Mg2FeIr5B2 (magnesium iron iridium boride) (space group P4/mbm) | PBE | volume: 13.1 Å³/atom
Ta2NbP3 (tantalum niobium phosphide) (space group Amm2) | PBEsol | density: 9.773 g/cm³ | mean distance to the nearest neighbour: 2.519 Å | lattice constant a: 3.317 Å | lattice constant b: 3.285 Å | lattice constant c: 17.08 Å | mean distance from the P site to its 6 nearest neighbours: 2.520 Å
cubic cesium cadmium chloride, +1.5% (001) biaxial strain | r2SCAN+D3(BJ) | computed smallest direct gap: 2.944 eV; vs measured: unstrained CsCdCl3 (P63/mmc): optical gap = 4.75 eV (optical absorption)
Ti3Pt3Ge2Si (space group P3m1), -0.5% biaxial strain in the (0001) plane | PBE | volume: 17.5 Å³/atom
InLiOTe (space group Pmm2), +0.8% (001) biaxial strain | r2SCAN | density of states within about 0.2 eV of the Fermi level: 0.192 states/eV per atom | mean Fermi velocity: 4.347 10⁵ m/s
PbRuO3 (space group Pm-3m) | WC | density of states within about 0.2 eV of the Fermi level: 0.561 states/eV per atom | spin polarisation near the Fermi level: -4.33 % | largest spin moment on one atom: 0.953 μB
F2HfN2V (space group Pm) | PBEsol | volume: 12.2 Å³/atom
C6Si5Sn (space group R3), -1.6% (0001) biaxial strain | PBEsol | computed smallest direct gap: 2.255 eV
AlInPSb (space group P3m1) | r2SCAN | lowest optical phonon at the zone centre (negative if imaginary): 52.67 cm⁻¹
CoNi3Si4 (space group Pm), +3% biaxial strain in the (100) plane | GFN1-xTB (tight binding) (remark: doubtful: it relaxed to a cell whose proportions differ from the given one's by over 8%) | volume: 13.7 Å³/atom
CaAl2ZrO6 (calcium aluminum zirconium oxide) (space group Imm2) | MACE-MPA-0 (machine-learned potential) | lowest optical phonon at the zone centre (negative if imaginary): -163.2 cm⁻¹
SnSi7 (tin silicide) (space group P3m1), uniaxial strain ∥ [0001]: +1.2% | r2SCAN | mean transverse strain: -0.166 %
CrHf4NbN6 (chromium hafnium niobium nitride) (space group P-3m1), uniaxial strain ∥ [0001]: +1.2% | PET-OMat-S (machine-learned potential) | energy relative to the unstrained cell: 1.104 meV/atom | uniaxial stress, positive in tension: 2.625 GPa
SnGeSTe (space group R3m), -3.6% biaxial strain in the (0001) plane | CHGNet 0.3.0 (machine-learned potential) | volume: 26.3 Å³/atom
V2WTiO8 (space group Pm) | r2SCAN+rVV10 | computed band gap: 0.00 eV
rock-salt cadmium selenide | r2SCAN | bulk modulus: 70 GPa; vs measured: bulk modulus = 74 GPa (6-coordinate, high-pressure phase)
Pb2NbTiO6 (space group Pmm2) | LDA | formation energy: -2.51 eV/atom
MgZn2Te3 (magnesium zinc telluride) (space group Cm), uniaxial strain ∥ [100]: +3%, transverse dimensions constant | PBEsol | lowest optical phonon at the zone centre (negative if imaginary): 39.66 cm⁻¹
BiS2Se2Ta (space group P3m1) | PBE+D3(BJ) | density of states within about 0.2 eV of the Fermi level: 0.706 states/eV per atom | shear modulus (Hill average): 17.00 GPa | Young's modulus (Hill average): 44.65 GPa | elastic constant C11: 111.2 GPa | elastic constant C12: 44.42 GPa | elastic constant C13: 12.38 GPa
Mg2Pb (space group Fm-3m), +1% uniaxial strain along [110] | PBEsol | density of states within about 0.2 eV of the Fermi level: 0.101 states/eV per atom | energy relative to the unstrained cell: 0.379 meV/atom | uniaxial stress, positive in tension: 0.514 GPa
Ga5BN6 (space group R3) | GFN1-xTB (tight binding) | bulk modulus: 120 GPa
GeSiTe8Zr2 (space group Pmmm) | r2SCAN | formation energy: -0.30 eV/atom
Ti2PdAu (space group Pmm2), +1.5% uniaxial strain along [001], other dimensions held | PBEsol | density of states within about 0.2 eV of the Fermi level: 1.131 states/eV per atom | mean Fermi velocity: 2.627 10⁵ m/s | energy relative to the unstrained cell: 2.936 meV/atom | uniaxial stress, positive in tension: 3.948 GPa
zinc-blende ZnS, under 2 GPa pressure | Stillinger-Weber (force field) | volume: 19.3 Å³/atom; vs measured: ZnS (F-43m) at ambient pressure: volume = 19.09 Å³/atom (diffraction)
InAlN2 (indium aluminum nitride) (space group Pna21) | HSE06@PBE | computed smallest direct gap: 2.579 eV; vs measured: Al0.5In0.5N (alloy, wurtzite, P63mc): optical gap = 2.56 eV (film, sputtered on sapphire, degenerate n-type 10^20-10^21 cm-3, Burstein-Moss shifted)
GeO6Si2 (space group C2), uniaxial strain ∥ [001]: +2% | r2SCAN | energy relative to the unstrained cell: 1.593 meV/atom | uniaxial stress, positive in tension: 1.964 GPa
HfSnSe2Te2 (space group Pm), -1.2% biaxial strain in the (100) plane | r2SCAN+D3(BJ) | longest distance from Te to its first shell of neighbours: 2.942 Å | strain normal to the (100) plane: 0.818 %
Al2As4InSb (space group Pm) | PET-MAD-S 1.6 (machine-learned potential) | formation energy: -0.26 eV/atom
SnGe (tin germanide) (space group C2/m) | GFN1-xTB (tight binding) (remark: without LO-TO splitting) | highest zone-center phonon frequency: 214 cm-1
intermetallic Th3Al2 (space group P4/mbm), +1.5% (001) biaxial strain | r2SCAN | lattice constant a: 8.724 Å | lattice constant c: 3.668 Å | density: 8.922 g/cm³ | mean distance to the nearest neighbour: 3.062 Å | shortest distance from Th to its first shell of neighbours: 3.134 Å | longest distance from Th to its first shell of neighbours: 3.685 Å; vs measured: unstrained Th3Al2 (tetragonal, P4/mbm): density = 9.02 g/cm³ (powder, X-ray density); unstrained Th3Al2 (U3Si2 type, P4/mbm): a = 8.125, c = 4.217 Å
copper(I) bromide, two-dimensional structure | LDA | ionization energy: 5.46 eV
SSe3Zr2 (space group P3m1) | vdW-DF-cx | volume: 24.2 Å³/atom